Calculated properties

We ran PBE+U on BiCr6SbO12 in F-43m, cubic and found that its net spin moment is 1.00 μB per atom.
We ran DFT (PBEsol) on BaFe2ZrO6 in R3, rhombohedral and found that its mass density is 5.990 g cm⁻³, its nearest-neighbor distance averaged over all atoms is 2.027 Å, its unit-cell edge length a is 5.431 Å, its cell length c is 14.20 Å and its average of the 6 shortest interatomic distances from the Zr site is 2.122 Å.
When TiTa3Co8 in P3m1, trigonal is calculated with DFT (PBEsol), the density of electronic states g(E) within roughly 0.4 eV on either side of the Fermi level is 1.416 states/eV per atom.
We ran PBE+D3(BJ) on ReSSe in R3m, rhombohedral and found that its bulk modulus B_0 is 57 GPa.
We ran AM05 on B2 CoFe in Pm-3m (remark: doubtful) and found that its ⟨v_F⟩ is 3.247 10⁵ m/s.
When ordered Cd0.5Zn0.5S0.75Se0.25 in P3m1, trigonal is calculated with DFT (PBEsol), the unit-cell edge length a is 3.995 Å, the cell length c is 13.18 Å, the mass density is 4.839 g cm⁻³, the nearest-neighbor distance averaged over all atoms is 2.420 Å, the minimum distance from Zn to its nearest neighbors is 2.308 Å and the longest center-to-vertex distance in the Zn coordination polyhedron is 2.447 Å.
When ordered In0.5Ga0.5P0.5As0.5 in P3m1, trigonal (uniaxial [0001] strain of -1%) is calculated with DFT (PBEsol), the average lateral strain is 0.214 %.
When WS2 in Fd-3m, cubic is calculated with DFT (PBE), the V/N is 17.8 A^3/atom. When WS2 (R3m) is measured, the volume is 17.74 Å³/atom (diffraction).
When TiMoSi2 in P2_1/m, monoclinic (uniaxial [001] strain of -2.4%) is calculated with MACE-MPA-0 (machine-learned potential) (remark: doubtful: it relaxed to a cell whose proportions differ from the given one's by over 8%), the V/N is 14.3 A^3/atom.
We ran DFT (PBE) on h-BN (uniaxial [11-20] strain of -1.6%) (remark: doubtful: the cell may not be fully relaxed) and found that its conduction-band effective mass is 0.53 mₑ.
When VNbO2Se2 in Cmmm, orthorhombic is calculated with DFT (PBEsol), the net spin moment is 0.00 μB per atom.
We ran DFT (PBE) on TiV2NbO8 in C2/m, monoclinic ((010) biaxial strain, ε = +1.6%) and found that its density of electronic states g(E) within roughly 0.4 eV on either side of the Fermi level is 0.465 states/eV per atom, its spin polarisation near the Fermi level is 90.02 %, its highest spin moment of any atom is 1.353 μ_B, its energy difference ΔE with respect to the unstrained lattice is 5.449 meV atom⁻¹ and its mean in-plane stress σ_∥ (positive = tensile) is 5.337 GPa.
When MoNbTi2O8 in C2/m, monoclinic (external pressure of 8 GPa) is calculated with DFT (PBEsol), the longest center-to-vertex distance in the Mo coordination polyhedron is 2.009 Å and the relative change in volume ΔV/V_0 is -3.165 %.
We ran DFT (LDA) on HgS in P6_3mc, hexagonal (initially P63mc, polymorph 1) and found that its Voigt–Reuss–Hill shear modulus is 14.88 GPa, its Young's modulus (Voigt–Reuss–Hill average) is 42.10 GPa, its stiffness matrix element C33 is 100.2 GPa, its stiffness matrix element C44 is 12.00 GPa, its v_t (polycrystal) is 1.366 km s⁻¹ and its Debye temperature Θ_D from the average sound velocity is 159.4 K. Measurements on HgS (cinnabar, P3121) find a transverse speed of sound of 1.27 km/s. Measurements on HgS (phase not stated) find a Debye temperature of 152 K (calorimetric, extrapolated to 0 K).
When TaRu3 in Pm-3m, cubic is calculated with SevenNet-0 (machine-learned potential) (remark: without LO-TO splitting), the highest-frequency Γ mode without LO–TO splitting is 144 cm-1.
When NbPtSe4 in P2/m, monoclinic is calculated with DFT (LDA), the density of electronic states g(E) within roughly 0.2 eV on either side of the Fermi level is 0.616 states/eV per atom.
We ran MACE-MPA-0 (machine-learned potential) on ordered GeS0.25Se0.25Te0.5 in Cm, monoclinic (remark: doubtful: it includes the strain energy of another functional's geometry) and found that its ΔE relative to the Pm ordered structure (33% unlike pairs) is 0.499 meV atom⁻¹.
We ran DFT (PBEsol) on Si2GeO6 in C222 (remark: doubtful) and found that its longest center-to-vertex distance in the O coordination polyhedron is 1.731 Å.
When CuGaSi in P-43m, cubic is calculated with DFT (PBE) (remark: doubtful), the ΔE relative to the F-43m configuration is -14.21 meV atom⁻¹.
When NaMgBO3 in C2/c, monoclinic is calculated with SevenNet-l3i5+D3(BJ) (machine-learned potential), the V/N is 9.9 A^3/atom. Measurements on it find a volume of 10.02 Å³/atom (295 K, diffraction).
When NbNiAl2 in I-4m2 (+1.5% biaxial strain in the (001) plane) is calculated with DFT (PBEsol), the unit-cell edge length a is 3.830 Å, the cell length c is 7.954 Å, the mass density is 5.851 g cm⁻³, the nearest-neighbor distance averaged over all atoms is 2.708 Å, the minimum distance from Ni to its nearest neighbors is 2.708 Å and the longest center-to-vertex distance in the Ni coordination polyhedron is 2.761 Å.
When SnPtS4 in C2/m, monoclinic ((001) biaxial strain, ε = +3%) is calculated with HSE06@PBE, the calculated lowest direct bandgap is 1.851 eV.
When ordered NiGe0.5Si0.5 in Pmn2_1, orthorhombic (uniaxial [100] strain of +1.5%) is calculated with PET-OMat-S (machine-learned potential), the V/N is 12.9 A^3/atom.
We ran PET-OMAD-S (machine-learned potential) on CdSn2O3 in C2/m (+2.4% uniaxial strain along [010], other dimensions held) and found that its energy difference ΔE with respect to the unstrained lattice is 4.718 meV atom⁻¹ and its σ (uniaxial, tension positive) is 3.513 GPa.